Calculated properties

Task: estimate the DFT (r2SCAN) result for GeB2O3F2 in P31m.
Answer: mean atomic volume 9.9 Å³/atom

Task: estimate the r2SCAN+rVV10 result for PaUO5 in Ima2.
Answer: theoretical density 9.37 g/cm3 and atomisation energy per atom 7.54 eV atom⁻¹

Q: What does DFT-PBE give for V3Ga in Fm-3m?
A: The total magnetic moment per atom is 0.00 μB/atom.

Q: What does PBEsol+U+V give for perovskite lutetium chromite (element: Cr)?
A: The mean linear-response U is 6.35 eV, the mean linear-response V (metal–ligand) is 0.88 eV and the d-state share of the valence band edge calculated with PBEsol+U+V is 17 %.

Task: estimate the DFT (r2SCAN) result for Al1 Ca1 O4 Sm1 in I4mm.
Answer: mean atomic volume 11.5 Å³/atom

Task: estimate the r2SCAN+rVV10 result for F4 I2 Mn1 Sr2 in I4/mmm.
Answer: maximum local moment m_max 4.11 Bohr magnetons, saturation magnetization 0.00 T and ferromagnetic stabilization energy relative to the lowest competing magnetic order -27 meV per magnetic atom

Task: estimate the r2SCAN+U result for Cu2 F6 Mn1 in P2_1/c.
Answer: mean atomic volume 11.9 Å³/atom

Q: What does DFT (r2SCAN) give for ordered Ta0.5Nb0.5C in P6_3/mmc?
A: The theoretical density is 11.09 g/cm3, the atomisation energy per atom is 8.09 eV atom⁻¹ and the density of states at the Fermi energy is 0.174 per eV per atom.

Experiment gives Ba1 Li1 Sb1 (P63/mmc) a volume of 31.22 Å³/atom (293 K, diffraction).
Task: estimate the DFT-PBE result for Ba1 Li1 Sb1 in P6_3/mmc.
Answer: mean atomic volume 32.1 Å³/atom

Task: estimate the r2SCAN+U+rVV10 result for Cl4 Fe1 Tl1 in P2_1/m.
Answer: computed band gap 2.51 eV

Task: estimate the r2SCAN+rVV10 result for silver orthoborate in R-3c.
Answer: heat of formation -1.04 eV atom⁻¹

Task: estimate the DFT (r2SCAN) result for B1 Ca1 N1 Pd1 in P4/nmm.
Answer: modulus of rigidity (G) 65 GPa and Young's modulus 167 GPa

Task: estimate the hybrid DFT (HSE06) result for LiMnAs in P4/nmm.
Answer: heat of formation -0.70 eV atom⁻¹

Q: What does r2SCAN+rVV10 give for Cs1 Cu1 Te3 Th1 in Cmcm?
A: The B0 is 25 GPa.

Q: What does hybrid DFT (HSE06) give for Br2 I1 Rb1 Tl2 in P-3m1?
A: The computed band gap is 3.35 eV.

Q: What does r2SCAN+U give for Ba2 Ir1 Ni1 O6 in P6_3mc?
A: The heat of formation is -2.00 eV atom⁻¹.